Computed values

Task: estimate the HSE06+D3 result for gahnite (zinc aluminate).
Answer: static dielectric constant 8.2
Experimentally, ZnAl2O4 (Fd-3m) has a static permittivity of 8.5 (spinel, ceramic, microwave frequency).

Task: estimate the revPBE result for tetragonal spinel lithium zinc niobate.
Answer: static dielectric constant 19.5
In experiments on it, the static permittivity is 14.6 (powder, microwave resonance at 8.7 GHz).

Task: estimate the PBE+D3 result for chalcopyrite-type zinc silicon phosphide.
Answer: static dielectric constant 12.1
Experiment gives it a static permittivity of 11.2.

Q: What does RPBE give for scheelite-type barium tungstate (space group I41/a, tetragonal)?
A: The static dielectric constant is 11.4.
As measured, it has a static permittivity of 8.4 (powder, microwave permittivity measurement).

Task: estimate the r2SCAN+D4 result for strontiofluorite (strontium fluoride).
Answer: static dielectric constant 6.6
Experimentally, it has a static permittivity of 6.5 (300 K, at 500 Hz-100 GHz).

Q: What does HSE06+D3 give for columbite manganese niobate (remark: D3 may have made this false)?
A: The static dielectric constant is 21.9.
Experimentally, it has a static permittivity of 20.9 (ceramic, at 6.8 GHz).

Task: estimate the r²SCAN result for LiZnPO4 (space group Cc).
Answer: static dielectric constant 5.6

Task: estimate the r2SCAN+rVV10, with HSE06's ε∞ result for orthorhombic dysprosium orthoferrite.
Answer: static dielectric constant 26.8
Experimentally, it has a static permittivity of 24.2 (along b, 2 K, LCR meter at 27 kHz).

Q: What does B3LYP give for cubic barium fluoride (space group Fm-3m, cubic)?
A: The static dielectric constant is 8.2.
Experiment gives it a static permittivity of 7.33 (fluorite).

Task: estimate the r2SCAN+rVV10 result for SrGa2S4 (space group Fddd).
Answer: static dielectric constant 8.6
Experimentally, it has a static permittivity of 14 (orthorhombic).

Q: What does r²SCAN give for ZnTa2O6 (space group P42/mnm)?
A: The static dielectric constant is 35.8.
In the lab, ZnTa2O6 (Pbcn) shows a static permittivity of 38 (ceramic, microwave frequency).

Task: estimate the r2SCANh result for LiMgVO4 (space group Cmcm).
Answer: static dielectric constant 8.8
Experimentally, LiMgVO4 (Cmcm) has a static permittivity of 9.1 (microwave dielectric measurement).

Task: estimate the RPBE result for KTP-type thallium titanyl phosphate.
Answer: static dielectric constant 24.7

Task: estimate the B3LYP result for rock salt sodium iodide.
Answer: static dielectric constant 9.4
Experiment gives it a static permittivity of 7.28 (NaCl structure, 288 K, at 1 MHz).

Task: estimate the HSE06 result for chalcopyrite silver gallium sulfide (space group I-42d, tetragonal).
Answer: static dielectric constant 8.6
Measurements on it find a static permittivity of 8.37 (chalcopyrite).

Q: What does GGA-PBE give for beta-Ga2O3 (space group C2/m)?
A: The static dielectric constant is 12.3.
In experiments on Ga2O3 (C2/m), the static permittivity is 10.2.